Computed values

* MgGaInO4 (space group R3m), N-for-O substitution (next to 3 In and 1 Mg), 6.25% N-doped: PBE+rVV10L total spin magnetic moment of the cell 0.999 μ_B, maximum site-projected spin moment 0.423 μ_B
* ordered AlP0.5As0.5 (space group P3m1), Te-for-P substitution, +1.2% (0001) epitaxial strain, dopant fraction 1/9: LAK computed max. energy gap near E_F 2.328 eV, computed energy gap between occupied and unoccupied states 0.000 eV
* Ga3P2As(010) slab (space group Imm2), film thickness 17.8 Å: HSE06@PBE computed band-gap energy 1.58 eV
* rock-salt MgSe (space group Fm-3m): LAK computed band-gap energy 2.59 eV; vs lab value: MgSe (zinc blende, F-43m): band gap = 4.05 eV (300 K)
* V3NbSe8 (space group C2/m): PET-OMat-S (machine-learned potential) volume 20.3 Å^3/atom
* 2H-TaS2 (space group P63/mmc): DFT-LDA volume 18.3 Å^3/atom; vs lab value: volume = 19.18 Å³/atom (diffraction)
* L12 MnNi3 (space group Pm-3m), (111) surface, 4.1 Å film: DFT (PBEsol) density of states N(E) averaged over approximately E_F ± 0.2 eV 1.210 states/eV per atom, near-E_F spin polarization -59.40 %, maximum site-projected spin moment 3.655 μ_B
* PdCo(11-20) slab (space group P-6m2), film thickness 5.3 Å: DFT (PBEsol) net magnetic moment μ 1.13 μ_B/atom